Formula, Space group, System, Functional, Remark, Theoretical Eg [eV], experimental value
MgCd2S3, I-4m2, "+1.5% uniaxial strain along [001], other dimensions held", DD-r2SCANH, -, 3.24, -
HfPd6Zn, P4/mmm, -0.75% biaxial strain parallel to (001), r2SCAN+D3(BJ)-ATM, -, 0.00, -
AgCuC2, C2/m, -, AM05, -, 0.00, -
Pd3Au2Sn, P2/m, -, AM05, -, 0.00, -
Rh2PdAuNi4Ge4, I4mm, -, BLYP, -, 0.00, -
Mg5SSe4, Immm, at a pressure of 6 GPa, PBEsol+D3(BJ), -, 1.99, -
Cs2SnCl2I2, I4/mmm, +0.8% biaxial strain parallel to (100), HISS+SOC, -, 2.13, "unstrained Cs2SnCl2I2 (I4/mmm): optical gap 2.62 eV (powder, diffuse reflectance)"
hexagonal HgO, -, +1.6% uniaxial deformation along [0001], HSE06+D3, doubtful: two programs disagree under rVV10, 2.70, "unstrained HgO (montroydite, Pnma): band gap 1.9 eV"
In3AlSb4, R3m, -, DFT-HSE06, -, 0.66, -
Cu2ZnIn2Se3S2, Cm, -, DFT-HSE06, -, 1.10, -
Sn2SSeTe2, C2, -, B1WC, -, 1.02, -
wurtzite CdSe, P63mc, +1% uniaxial strain along [1-100], GW (G0W0 from PBEsol), -, 1.19, unstrained CdSe (P63mc): band gap 1.8 eV (295 K)
TlGa3Al2P6, P3m1, -, HLE17, -, 1.04, -
γ-Si3N4, Fd-3m, +5.4% shear strain between [001] and [110], DFT-HSE06, -, 4.04, "unstrained Si3N4 (γ, spinel, Fd-3m): band gap 5.05 eV (direct)"
Pb2Hg2ZnS5, I-4m2, -, WC, -, 0.86, -
CuAuAl2O4, P-6m2, "(1,1) superlattice", RS-DDH, -, 2.19, -
Hf6NiGe2, P-62m, +1% uniaxial deformation along [0001], DFT-r2SCAN, -, 0.00, -
LiAgMoO4, I-4, -, BEEF-vdW, -, 3.01, -
BaMg2AsSb, P3m1, -, TASK, -, 1.84, -
CuInS2, R3m, -, B3PW91, -, 0.33, CuInS2 (I-42d): band gap 1.53 eV (bulk)
Y3LuCo4C4, I-42m, -, DFT-HSE06, -, 0.00, -
Ag4Au2TaNbS8, P-4m2, -2% biaxial strain parallel to (001), RS-DDH, -, 2.62, -
Pt3S2Se2Te2, P3m1, -, HSE06+D3(BJ), doubtful: it relaxed to a cell whose proportions differ from the given one's by over 8%, 0.00, -
CdZn3O4, R3m, -2.4% biaxial strain parallel to (11-20), r2SCAN+D3(BJ)-ATM, -, 0.53, "CdZn3O4 (alloy, P63mc): band gap 2.46 eV (film, near-band-edge luminescence)"